Calculated properties

DFT-PBEsol run on cubic NaAc2FeO6 (Fm-3m, no. 225) (remark: not the ground state) finished: volume per atom = 12.3 Å³/atom
HISS run on Nb4W2Si3Ge (Cm) finished: calculated band gap = 0.00 eV
r2SCAN+D3(BJ) run on triclinic V2MoSe6 (P-1, no. 2), chemically ordered, P-1 finished: mass per unit volume = 6.139 g cm⁻³, mean NN distance = 2.437 angstrom, lattice parameter a = 6.623 angstrom, cell length b = 7.395 angstrom, lattice parameter c = 8.130 angstrom
DFT-r2SCAN run on cubic SrCuTiH6 (F-43m, no. 216) (remark: doubtful: it includes the strain energy of another functional's geometry) finished: ΔE_f = -0.08 eV atom⁻¹
DFT-PBEsol run on zircon (ZrSiO4), biaxially strained by -1% in the (110) plane finished: volume per atom = 10.8 Å³/atom; vs expt.: unstrained ZrSiO4 (I41/amd): volume 10.94 Å³/atom (diffraction)
DFT-PBEsol run on Hf3TiP4 (P3m1) finished: near-Fermi-level density of states (DOS, window half-width ≈ 0.2 eV) = 0.278 states/eV per atom
DFT (LDA) run on cubic HfTa (Pm-3m, no. 221), (001) in-plane biaxial strain of -2.25%, no out-of-plane cell relaxation (remark: without LO-TO splitting) finished: maximum zone-center phonon frequency (no LO-TO splitting) = 162 cm-1
MACE-MPA-0+D3(BJ) (machine-learned potential) run on trigonal Hg2Mg4S3Se3 (P3m1, no. 156) finished: ΔE_f = -0.96 eV atom⁻¹
GFN1-xTB (tight binding) run on Ga5N4Sb (R3m), +0.5% biaxial strain in the (0001) plane finished: volume per atom = 15.0 Å³/atom
DFT-r2SCAN run on orthorhombic La3Rh4Sn4 (Immm, no. 71) finished: near-Fermi-level density of states (DOS, window half-width ≈ 0.4 eV) = 0.590 states/eV per atom
DFT-HSE06 run on monoclinic Sr6TeS4Se (C2/m, no. 12), at a pressure of 1.5 GPa (remark: doubtful) finished: CBM effective mass = 0.39 m0
vdW-DF3-opt2 run on monoclinic C5H4N2Se2 (P2_1/m, no. 11), biaxially strained by +2% in the (010) plane finished: volume per atom = 11.9 Å³/atom
DFT-r2SCAN run on orthorhombic Ge3Sn2SeTe4 (Imm2, no. 44) finished: ΔE_f = -0.12 eV atom⁻¹
DFT-r2SCAN run on V2CSb (P63/mmc), +1.5% biaxial strain in the (0001) plane finished: near-Fermi-level density of states (DOS, window half-width ≈ 0.2 eV) = 0.928 states/eV per atom, energy difference ΔE with respect to the unstrained lattice = 6.013 meV atom⁻¹, direction-averaged in-plane stress σ_ip (positive for tension) = 4.763 GPa
DFT (LDA) run on Y2Ga2Ge2N (I4/mmm), at 2.5 GPa finished: near-Fermi-level density of states (DOS, window half-width ≈ 0.2 eV) = 0.403 states/eV per atom
PET-OMat-S (machine-learned potential) run on Sc2Pt11AuIn2 (I4/mmm) finished: ΔE_f = -0.70 eV atom⁻¹
DFT-PBEsol run on hexagonal CaGaSn (P6_3/mmc, no. 194), at a pressure of 1 GPa finished: volume per atom = 24.3 Å³/atom
rev-vdW-DF2 run on monoclinic InZnI3 (C2/m, no. 12) finished: volume per atom = 38.2 Å³/atom
r2SCAN+rVV10 run on NiCO5 (P1), spins up-down-up-down finished: magnetization M = 0.00 μB/atom
MACE-MPA-0 (machine-learned potential) run on cubic indium monosulfide (InS) (F-43m, no. 216), at a pressure of 1.5 GPa finished: volume per atom = 29.4 Å³/atom; vs expt.: InS (Pnnm) at ambient pressure: volume 23.29 Å³/atom (diffraction)
DFT-PBEsol run on Fe2As2O7 (P21/c) finished: mass per unit volume = 4.622 g cm⁻³, mean NN distance = 1.772 angstrom, lattice parameter a = 7.211 angstrom, cell length b = 8.430 angstrom, lattice parameter c = 10.05 angstrom, conventional unit cell angle β = 118.6 deg
MACE-MPA-0 (machine-learned potential) run on tetragonal UPt2In (I4/mmm, no. 139), biaxially strained by +1% in the (001) plane finished: volume per atom = 20.2 Å³/atom
DFT-PBEsol run on trigonal ordered MgS0.5Se0.5 (P3m1, no. 156) finished: CBM effective mass = 0.22 m0
SevenNet-0 (machine-learned potential) run on Hf5C4S (R-3m) finished: bulk modulus B = 212 GPa